First-principles data

1T-titanium(IV) selenide, -3.6% equibiaxial strain in (0001)
functional: r2SCAN+rVV10
density of states within about 0.2 eV of the Fermi level: 0.257 states/eV per atom
mean Fermi velocity: 4.439 10⁵ m/s
energy relative to the unstrained cell: 29.21 meV/atom
mean in-plane stress, positive in tension: -5.677 GPa

AlMg (P2/m)
functional: DFT-r2SCAN
calculated band gap: 0.00 eV
experimental value: AlMg (phase not stated): band gap = 0 eV (metallic, no gap)

C15 V2Zr, (001) biaxial strain, ε∥ = -3.6%, ε⊥ = 0
functional: DFT-r2SCAN
density of states within about 0.2 eV of the Fermi level: 1.661 states/eV per atom
energy relative to the unstrained cell: 42.87 meV/atom
mean in-plane stress, positive in tension: -12.68 GPa

KLiTa2O6 (R32)
functional: PET-MAD-S 1.6+D3(BJ) (machine-learned potential)
volume: 11.9 Å³ per atom

VPb2ScO6 (Amm2)
functional: PET-MAD-S 1.6 (machine-learned potential)
shear modulus (Hill average): 41.56 GPa
Young's modulus (Hill average): 106.8 GPa
Poisson's ratio (Hill average): 0.285
longitudinal speed of sound in a polycrystal: 4.327 km/s
transverse speed of sound in a polycrystal: 2.374 km/s
elastic Debye temperature: 329.7 K

tetragonal GeS2 (I-42d), -1.5% biaxial strain in the (110) plane, other dimensions held
functional: DFT-PBEsol
calculated band gap: 2.21 eV
experimental value: unstrained GeS2 (phase not stated): band gap = 3.4 eV

ordered Mo0.5W0.5S0.5Se1.5 (P3m1)
functional: GFN1-xTB (tight binding)
remark: doubtful: it relaxed to a cell whose proportions differ from the given one's by over 8%
electron effective mass: 0.93 electron masses

ordered Sc0.5In0.25Al0.25N (R3m), ordered R3m structure with 30% unlike-atom pairs
functional: DFT-r2SCAN
remark: doubtful: it includes the strain energy of another functional's geometry
formation energy: -1.37 eV per atom

ordered Na0.5Li0.5S (P6_3/mmc)
functional: DFT (LDA)
elastic constant C44: -0.56 GPa

Zr2SbN2 (I4/mmm), at p = 2 GPa
functional: DFT-PBEsol
volume: 17.0 Å³ per atom

Pt2NiAg2Cu7 (Pmmm), -2.4% biaxial strain in the (001) plane
functional: DFT-PBEsol
density of states within about 0.4 eV of the Fermi level: 0.461 states/eV per atom
energy relative to the unstrained cell: 8.760 meV/atom
mean in-plane stress, positive in tension: -4.664 GPa

WSnO5 (I4mm)
functional: DFT-PBEsol
density: 4.881 g/cm³
mean distance to the nearest neighbour: 1.854 Å
lattice constant a: 5.288 Å
lattice constant c: 9.307 Å
mean distance from the Sn site to its 5 nearest neighbours: 1.987 Å

pyrochlore lead pyrotantalate, at p = 12 GPa
functional: AM05
electron effective mass: 0.92 electron masses

ZnCu3NiCo3 (P-6m2), at p = 2 GPa
functional: DFT-r2SCAN
density of states within about 0.2 eV of the Fermi level: 0.661 states/eV per atom
spin polarisation near the Fermi level: -50.71 %
largest spin moment on one atom: 1.793 μB

BiLi7O6 (R3), lattice parameters set to Li7NbO6 values
functional: PW91
calculated band gap: 2.59 eV

CaF2-type nickel disilicide, +2% equibiaxial strain in (001)
functional: BLYP
volume: 14.5 Å³ per atom
experimental value: unstrained NiSi2 (Fm-3m): volume = 13.17 Å³/atom (diffraction)

PbCdTe2 (R3m)
functional: RPBE
remark: doubtful: it includes the strain energy of another functional's geometry
formation energy: -0.36 eV per atom

BiAuSr (P6_3/mmc), +0.5% equibiaxial strain in (10-10)
functional: DFT-PBE
lattice constant c: 8.943 Å
density: 8.809 g/cm³
mean distance to the nearest neighbour: 3.081 Å
shortest distance from Bi to its first shell of neighbours: 2.827 Å
longest distance from Bi to its first shell of neighbours: 2.831 Å
strain normal to the (10-10) plane: -0.340 %
experimental value: unstrained BiAuSr (P63/mmc): a = 4.792, c = 8.674 Å (295 K, X-ray diffraction)

WC-type molybdenum mononitride, -3% equibiaxial strain in (10-10)
functional: SevenNet-0 (machine-learned potential)
volume: 10.0 Å³ per atom
experimental value: unstrained MoN (P63mc): volume = 10.01 Å³/atom (diffraction)

V2InAgO6 (P4/mmm), at p = 16 GPa
functional: DFT-r2SCAN
remark: doubtful
largest spin moment on one atom: 0.701 μB

MoSeTe (P6_3mc)
functional: PET-OMat-S+D3(BJ) (machine-learned potential)
bulk modulus: 55 GPa

ordered MgSn0.5Si0.5N2 (C2)
functional: DFT-r2SCAN
volume: 12.1 Å³ per atom

SnRu3C (Pm-3m)
functional: PET-OMat-S (machine-learned potential)
formation energy: 0.04 eV per atom

Na2SnO3 (Cmcm)
functional: DFT-PBEsol
remark: without LO-TO splitting
highest zone-center phonon: 675 cm⁻¹